First-principles data

Q: What does BEEF-vdW give for Mn2FeAs [F-43m, no. 216] (remark: doubtful: it includes the strain energy of another functional's geometry)?
A: The formation energy from the elements is -0.05 eV atom⁻¹.

Task: estimate the SevenNet-0 (machine-learned potential) result for Li2UO4 [I4/mmm].
Answer: formation energy from the elements -2.61 eV atom⁻¹
When Li2UO4 (Pnma) is measured, the formation enthalpy is -1970 kJ/mol (298.15 K, solution calorimetry).

Task: estimate the HSE06 result for MgZrCoIn [F-43m, no. 216].
Answer: formation energy from the elements -0.02 eV atom⁻¹

Task: estimate the LDA result for C14H4S12 [P2_1, no. 4] (remark: doubtful: it includes the strain energy of another functional's geometry).
Answer: formation energy from the elements 0.29 eV atom⁻¹

Q: What does HSE06 give for Co2AgS4 [Fd-3m] (remark: doubtful: it includes the strain energy of another functional's geometry)?
A: The formation energy from the elements is -0.37 eV atom⁻¹.

Task: estimate the MS2 result for HgZn3SeTe3 [Amm2, no. 38] (remark: doubtful: it includes the strain energy of another functional's geometry).
Answer: formation energy from the elements -0.36 eV atom⁻¹

Task: estimate the r2SCAN result for PrAg3Sb2 [P-3m1, no. 164].
Answer: formation energy from the elements -0.51 eV atom⁻¹

Task: estimate the revTPSS result for CsMg2Hg2As3 [Pmmm, no. 47] (remark: doubtful: it includes the strain energy of another functional's geometry).
Answer: formation energy from the elements -0.39 eV atom⁻¹

Q: What does rVV10 give for C9H4IN3S2 [P2_1/c, no. 14] (remark: doubtful: it relaxed to a cell whose proportions differ from the given one's by over 8%)?
A: The formation energy from the elements is 0.06 eV atom⁻¹.

Task: estimate the HSE06 result for ZnPb4S4Se [R3m, no. 160].
Answer: formation energy from the elements -0.53 eV atom⁻¹

Q: What does HSE06 give for WSi3C4 [R3m, no. 160] (remark: doubtful: it includes the strain energy of another functional's geometry)?
A: The formation energy from the elements is 0.04 eV atom⁻¹.

Task: estimate the AM05 result for PdNi6Sn4 [P3m1, no. 156] (remark: doubtful: it includes the strain energy of another functional's geometry).
Answer: formation energy from the elements -0.12 eV atom⁻¹

Q: What does LDA give for TiV2S6 [P-31m, no. 162] (remark: doubtful: it includes the strain energy of another functional's geometry)?
A: The formation energy from the elements is -1.15 eV atom⁻¹.

Task: estimate the rev-vdW-DF2 result for 1T-molybdenum(IV) selenide.
Answer: formation energy from the elements -0.46 eV atom⁻¹
Measurements on MoSe2 (P63/mmc) find a formation enthalpy of -234.4 kJ/mol (298 K, fluorine combustion calorimetry).

Task: estimate the LDA result for Na2PdF3Cl [Amm2, no. 38] (remark: doubtful: it includes the strain energy of another functional's geometry).
Answer: formation energy from the elements -1.97 eV atom⁻¹

Q: What does PET-OMat-S (machine-learned potential) give for AlIrNiGa [F-43m, no. 216]?
A: The formation energy from the elements is -0.56 eV atom⁻¹.